Formula, Symmetry, System, Method, Remark, Result, experiment
TiNbCN, P4mm, -, r²SCAN, -, lattice constant a 3.097 Å; lattice constant c 8.734 Å, -
La4PtPd3, Pmm2, -, optB88-vdW, doubtful: it includes the strain energy of another functional's geometry, formation energy -0.98 eV per atom, -
Fe3Pt2Ni, #12, -, EAM (force field), without LO-TO splitting, highest zone-center phonon frequency 260 cm⁻¹, -
Zr5Pb3, P63/mcm, "Sn substituting for Pb, 1 in 12", r²SCAN, -, lattice constant a 8.611 Å; lattice constant c 5.867 Å; mean distance from the doped site to its 11 nearest neighbours 3.111 Å; change in volume per atom -0.310 %, -
KGeVCl6, P312, -, r2SCAN+D3(BJ)-ATM, -, calculated widest gap near the Fermi level 1.978 eV; calculated gap between filled and empty levels 0.324 eV, -
Li2Ba2SbBi, #187, "arsenic incorporated on the bismuth sublattice, 1 in 4", HSE, -, substitution energy -0.27 eV, -
SrLaGa2, #11, "(0 1 0) facet, 6.5 Å film", HSE12s, -, calculated band gap 0.00 eV, -
Pu2Ni2In, P4/mbm, "(100) surface, 10.6 Å film", HSEsol, not the ground state, density of states within about 0.2 eV of the Fermi level 0.523 states/eV per atom; spin polarisation near the Fermi level 13.52 %; largest spin moment on one atom 4.845 μB, -
Sr2CaWN4, #31, "neutral calcium on the tungsten site, 32-atom cell", r²SCAN, -, calculated gap between filled and empty levels 0.487 eV, -
SrLaAgZn, #6, -, vdW-DF2, -, density of states within about 0.4 eV of the Fermi level 0.935 states/eV per atom, -
PtAu2Cu3, #12, "neutral copper on the platinum site, 36-atom cell", r²SCAN, -, density of states within about 0.4 eV of the Fermi level 0.273 states/eV per atom, -
Sr2MgAu3Ga4, #115, "neutral gold vacancy defect (5-fold site), 30-atom cell, from the pure elements", HSE, doubtful: it includes the strain energy of another functional's geometry, formation energy 1.38 eV, -
Ag4TeO4S, P213, -, GGA-PBEsol, -, lattice constant a 8.646 Å, a = 8.626 Å (powder X-ray diffraction)
Ba5Ca, #38, "(0 1 0) facet, 8.5 Å film", LDA, "doubtful: the cells may differ in a second way, such as a distortion that only some of them made, so their differences needn't come from the stated change", work function 0.80 eV, -
Fe11Si5, #221, "tin incorporated on the iron sublattice (next to 8 Fe), 4.55% Sn", BEEF-vdW, -, density of states within about 0.4 eV of the Fermi level 0.742 states/eV per atom; spin polarisation near the Fermi level 29.89 %; net spin moment of the cell 20.82 μB; largest spin moment on one atom 2.673 μB, -
cinnabar (HgS), -, "germanium incorporated on the sulfur sublattice, 1 in 12", HSE06+D3(BJ), doubtful, calculated widest gap near the Fermi level 0.850 eV, "undoped HgS (α (cinnabar, hexagonal), P3121): band gap = 2.0 eV"
ScGe, -, "(001) surface slab, about 10 Å thick, with Zr for the outermost Sc", LDA, -, density of states within about 0.2 eV of the Fermi level 0.510 states/eV per atom, -
double perovskite Sr2ScSbO6, #14, "(0 1 0) facet, 5.7 Å film", WC, -, calculated band gap 2.72 eV, -
Ga3Al4PAs6, #8, "neutral arsenic vacancy defect (site 2 of 6), 28-atom cell", HSE, -, calculated widest gap near the Fermi level 0.721 eV; calculated gap between filled and empty levels 0.000 eV, -
chalcopyrite AgGaS2, #122, "(1 1 0) facet, 16.0 Å film", HSE06@PBE, -, electron affinity 4.09 eV, -
Mo3VS4Te4, Imm2, "neutral S vacancy (next to 2 Mo and 1 V), 24-atom cell", HSE, -, density of states within about 0.4 eV of the Fermi level 0.098 states/eV per atom, -
Hf5Ru4Co, P4/mmm, "(110) surface, 9.1 Å film", r²SCAN, -, work function 4.40 eV, -
8H-ZnS, -, "titanium incorporated on the zinc sublattice (site 4 of 4), 1 in 24", HSE, -, calculated widest gap near the Fermi level 1.530 eV; calculated gap between filled and empty levels 1.530 eV; net spin moment of the cell 2 μB; largest spin moment on one atom 1.554 μB, "undoped ZnS (8H, P63mc): band gap = 3.83 eV"
V5S8, #12, "manganese incorporated on the vanadium sublattice (site 3 of 3), 1 in 10", HSE12s, -, net spin moment of the cell 20 μB; largest spin moment on one atom 3.828 μB, -
Ca3NiAl3Si2, #189, "(10-10) facet, 11.8 Å film", PBEsol+DMFT, -, largest lasting moment of a d shell in the paramagnet 0.042 μB; largest instantaneous moment of a d shell 0.954 μB; mass enhancement of the quasiparticles 1.036, -
Pd4Cu, #139, "zinc incorporated on the copper sublattice, 1 in 5", PET-OMat-S (machine-learned potential), -, substitution energy -1.07 eV, -
In4Ga3Sb7, I-4m2, "neutral Ga interstitial, 28-atom cell, from the pure elements", PET-OMat-S (machine-learned potential), -, formation energy 1.16 eV, -
zinc blende InSb, -, "gadolinium incorporated on the indium sublattice, 25% Gd", GGA-PBEsol, -, net spin moment of the cell 7 μB; largest spin moment on one atom 7.001 μB, -
SnSi6C, Cm, "(010) surface, 7.3 Å film", LDA, doubtful: it includes the strain energy of another functional's geometry, surface energy 1.18 J/m², -
La2Ag2Al3, #12, "zinc incorporated on the aluminum sublattice (5-fold site), 1 in 12", r²SCAN, -, density of states within about 0.4 eV of the Fermi level 0.602 states/eV per atom, -
CuAg3Sn2S4Se2, #1, -, HSE, -, calculated band gap 0.89 eV, -
BaScAuS3, #63, "(1 1 0) facet, 7.6 Å film", PET-MAD-S 1.6 (machine-learned potential), -, surface energy 0.48 J/m², -